Computed values

hexagonal LuCuO$_{2}$ (P6$_{3}$/mmc, hexagonal), -1.5% biaxial strain in the (10-10) plane by r²SCAN → V/N 14.2 Å³ per atom
CoPt3 (C2/m), +2.4% biaxial strain in the (001) plane by r²SCAN → mean density of states in a window of roughly ±0.2 eV centred on E$_{F}$ 0.909 states/eV per atom, mean Fermi speed 3.801 10⁵ m/s, spin polarization near the Fermi level -39.64 %, largest atomic spin magnetic moment 2.266 Bohr magnetons, energy relative to the unstrained structure 15.82 meV atom⁻¹, average in-plane stress (tensile positive) 7.160 GPa [experimental value: unstrained CoPt3 (Pm-3m): ordered moment 1.64 μB (for Co, polarized neutron diffraction)]
K4Pd2S3O3 (Cm) by HSE → V/N 19.4 Å³ per atom
CuAl2-type Ta$_{2}$Ni, -3% biaxial strain in the (001) plane by r²SCAN → mean density of states in a window of roughly ±0.2 eV centred on E$_{F}$ 0.973 states/eV per atom, energy relative to the unstrained structure 42.88 meV atom⁻¹, average in-plane stress (tensile positive) -14.89 GPa
CsLiHgTe2 (Cmme) by GGA-PBEsol → Hill shear modulus 7.57 GPa, VRH Young's modulus 19.50 GPa, Poisson's ratio ν$_{H}$ in the Hill approximation 0.289, polycrystalline longitudinal elastic wave velocity v$_{l}$ 2.119 km s⁻¹, speed of sound (shear waves, polycrystal) 1.155 km s⁻¹, Debye temperature derived from elastic moduli 117.4 K
monoclinic Rb$_{4}$H$_{2}$O$_{2}$BrCl (Pm, monoclinic) by r2SCAN+D3(BJ)-ATM → V/N 24.8 Å³ per atom
alpha-Ti (P63/mmc), +1% uniaxial strain along [0001] by r²SCAN → mean density of states in a window of roughly ±0.2 eV centred on E$_{F}$ 0.943 states/eV per atom, mean Fermi speed 3.063 10⁵ m/s, direction-averaged Drude plasma frequency 3.836 eV, intraband plasma frequency ω$_{p}$ (E ∥ ab) 3.748 eV, Drude plasma frequency for light polarized along c 4.004 eV, direction-averaged ρλ 12.25 10⁻¹⁶ Ω m² [experimental value: unstrained Ti (P63/mmc): plasma energy 2.52 eV (Drude fit by eye to infrared optical constants)]
trigonal Ru$_{2}$Al$_{2}$Ge (P-3m1, trigonal), on the lattice of Co2Al2Ge by GGA-PBEsol → frequency of the lowest Γ-point optical mode (negative values denote imaginary frequencies) 113.5 1/cm
hexagonal Sr$_{2}$FeAuP$_{2}$ (P-6m2, hexagonal) by GGA-PBEsol (remark: not the ground state) → compression modulus 70 GPa
tetragonal TiAl$_{2}$Si (I4/mmm, tetragonal) by HISS+SOC (remark: without LO-TO splitting) → highest Γ-point phonon frequency 405 1/cm
tetragonal Zn$_{3}$AgCu$_{2}$ (P4/mmm, tetragonal) by SG4 → mean density of states in a window of roughly ±0.2 eV centred on E$_{F}$ 0.252 states/eV per atom
tetragonal KAg$_{2}$PTe$_{4}$ (I-42m, tetragonal) by HSE → ΔE$_{f}$ -0.29 eV per atom